Formula  Space group  Case  Theory  Remark  Result  observed
Ba₂SrAu  P4/mmm  -  DFT (PBEsol)  -  density of states within about 0.2 eV of the Fermi energy 0.985 states/eV per atom; Fermi velocity averaged over the Fermi surface 3.197 10⁵ m/s; Hill shear modulus 9.97 GPa; E_Hill 25.38 GPa; elastic constant C11 41.48 GPa; elastic constant C12 8.82 GPa  -
Ta₂CSe₂  C2/m  -  r2SCAN+D3(BJ)  -  volume per atom 17.3 Å3/atom  -
Ba₂CuNiGe₆  Amm2  at 8 GPa  SG4  -  density of states within about 0.2 eV of the Fermi energy 0.300 states/eV per atom  -
SrAgI2Br  C2  -  evGW0@r2SCAN  -  calculated band-gap energy 4.61 eV  -
TiVNi₂Si₄  P4/mmm  -  DFT (r2SCAN)  -  lowest optical-branch frequency at the BZ center (negative for an imaginary mode) 16.21 cm-1  -
VRh₃  Pm3̄m  -1.5% uniaxial strain along [111]  MACE-MPA-0 (machine-learned potential)  without LO-TO splitting  highest Γ-point phonon frequency 211 cm-1  -
BSi₂P  I4̄2d  at 2 GPa  vdW-DF3-opt1  -  volume per atom 15.0 Å3/atom  -
NiAs-type AlAs  -  +1.2% biaxial strain in the (0001) plane  DFT (r2SCAN)  -  volume per atom 18.4 Å3/atom  unstrained AlAs (F-43m): volume = 22.67 Å³/atom (diffraction)
CsZnInF6  P312  -  HSE06+BSE  -  Eb (lowest direct exciton) 1.964 eV; excitation energy of the lowest-lying bright excitonic state 5.493 eV; RI at 589 nm (incl. excitons) 1.492  -
CsNbO₃  P4mm  -  CAM-B3LYP  -  calculated direct band gap 6.906 eV  -
WMoGa  I4mm  on the lattice of TaMoGa  DFT (r2SCAN)  -  density of states within about 0.2 eV of the Fermi energy 0.812 states/eV per atom; Fermi velocity averaged over the Fermi surface 3.817 10⁵ m/s; direction-averaged Drude plasma frequency 5.303 eV; intraband plasma frequency ωp (E ∥ ab) 4.814 eV; ħω_p,c 6.165 eV; direction-averaged ρλ 8.960 10⁻¹⁶ Ω m²  -
Al₄P₃As  R3m  -  PET-OMAD-S+D3(BJ) (machine-learned potential)  without LO-TO splitting  highest Γ-point phonon frequency 461 cm-1  -
V₅Pt₃  P4̄m2  -  DFT (PBEsol)  -  volume per atom 13.7 Å3/atom  -
In₂ZnGeN₄  Pm  -  DFT (r2SCAN)  without LO-TO splitting  highest Γ-point phonon frequency 704 cm-1  -
Zn5NiO6  C2/m  +4.5% shear strain between [100] and [010]  PET-OMat-S (machine-learned potential)  -  lowest optical-branch frequency at the BZ center (negative for an imaginary mode) 117.5 cm-1  -
GePtO₄  I4₁md  -  hybrid DFT (HSE06)  -  mass density 9.175 g/cm³; mean nearest-neighbor separation 1.890 Å; cell parameter a 6.321 Å; unit cell dimension c 6.010 Å; average distance from the Ge site to its 6 nearest neighbors 1.897 Å  -
Ba₂Au₄ZnGaIn₂  C222  -  PET-MAD-S 1.6 (machine-learned potential)  -  transverse acoustic velocity vT in polycrystalline form 1.328 km s⁻¹; elastic-constant Debye temperature TD 153.1 K  -
MgVPd₂  P4/mmm  -  mBEEF  -  formation energy per atom -0.49 eV/atom  -
CdBeSeTe  Pmm2  -  DFT (r2SCAN)  -  mass density 5.354 g/cm³; mean nearest-neighbor separation 2.446 Å; cell parameter a 4.054 Å; lattice parameter b 4.140 Å; unit cell dimension c 6.062 Å; average distance from the Be site to its 4 nearest neighbors 2.401 Å  -
CsSnGaCl6  P312  -  DFT (PBEsol)  -  Hill shear modulus 3.02 GPa; E_Hill 8.49 GPa; elastic constant C11 24.26 GPa; elastic constant C12 20.69 GPa; elastic constant C13 10.13 GPa  -
BaAgSn  P6₃/mmc  -  hybrid DFT (HSE06)  -  calculated band-gap energy 0.00 eV  -
BaPb2S3  Immm  -  optPBE-vdW  doubtful  hole eff. mass (directional harmonic avg.) 0.370 mₑ  -
Ti₃NbMoGa₃  P4mm  -  hybrid DFT (HSE06)  -  formation energy per atom -0.25 eV/atom  -
Ni3Si  Pm-3m  -1% uniaxial strain along [110]  GFN1-xTB (tight binding)  -  lowest optical-branch frequency at the BZ center (negative for an imaginary mode) -48.82 cm-1  -